Calculated properties

According to BLYP, InPd₂CaSr (Cc) has a density of states N(E) averaged over approximately EF ± 0.4 eV of 0.465 states/eV per atom.
At the PW91 level, FeCo(010) surface (Cmmm) (4.0 Å thick film) shows a work function of 3.59 eV.
According to vdW-DF-C09, SnCa₄Sr₄Ge₃ (Pm) has an average electron effective mass of 0.19 mₑ.
At the GGA-PBE level, InGaSb₂(112̄0) surface (P3m1) (4.5 Å thick film) shows an E_vac − E_VBM of 5.04 eV.
At the LAK level, a neutral N vacancy (VN) (next to 5 Sc and 1 Y) in AlSc₆YN₈ (C2/m) (32-atom simulation cell, with respect to the elemental phases) (remark: doubtful: it includes the strain energy of another functional's geometry) shows a formation energy of 4.13 eV.
According to PBE+D3(BJ), HfCl₄ (P2/c) has a mean atomic volume of 27.3 Å3/atom. In the lab, it shows a volume of 27.35 Å³/atom (diffraction).
According to PET-OMat-S (machine-learned potential), TiNb3Ru6Al2 (P-3m1) has an E_f of -0.56 eV/atom.
According to GGA-PBE, CuNi₃ (I4/mmm) has a net magnetization of 0.39 μB per atom.